- LaScO$_{3}$ (lanthanum scandium oxide) [P3m1, #156]: TPSS calculated smallest direct gap 3.950 eV; vs expt.: LaScO3 (Pnma): band gap = 6.0 eV (onset of optical conductivity)
- LaCuOSe [P4/nmm]: DFT-PBEsol mean electron mass 0.55 m_e
- Ga$_{3}$Al$_{3}$As$_{5}$Sb [Cm, #8], (001) biaxial strain, ε$_{∥}$ = +2%, ε$_{⊥}$ = 0: HSE06@PBE calculated band gap 1.07 eV
- InGa3AlP5 [R3m]: DFT-r2SCAN lattice constant a 3.917 Å, lattice constant c 48.15 Å, density 3.938 g/cm³, mean distance to the nearest neighbour 2.375 Å
- CdHgSSe [P3m1, #156]: MACE-MPA-0 (machine-learned potential) energy of formation -0.41 eV/atom
- tantalum selenide (Ta$_{2}$Se$_{5}$) [Cmmm, #65], external pressure of 1.5 GPa: DFT-PBE (remark: doubtful: the average over energy may be far from the value at the Fermi level itself, and can even change the other way) density of states within about 0.2 eV of the Fermi level 0.588 states/eV per atom
- ZrSe$_{2}$ (zirconium(IV) selenide) [Pca2$_{1}$, #29]: DFT-PBEsol energy of formation -1.24 eV/atom
- In3GaP2As2 [R3m]: DFT-PBE energy of formation -0.24 eV/atom
- Ti$_{4}$Si$_{3}$Ge [Cmmm, #65]: DFT-PBE density of states within about 0.4 eV of the Fermi level 0.639 states/eV per atom, energy relative to the Fmmm order -7.023 meV/atom
- W3MoS2Se6 [Pm], +1.5% uniaxial strain along [010]: PBE+D3(BJ) volume 19.4 Å³/atom
- W$_{2}$Se$_{3}$O, nanosheet: DFT-PBEsol (remark: doubtful) ionization energy 4.61 eV
- Pt3TeSSe4, two-dimensional structure, ε = +1.6% along the shortest lattice translation, zero transverse strain: HSE06@PBE (remark: doubtful) electron affinity 4.42 eV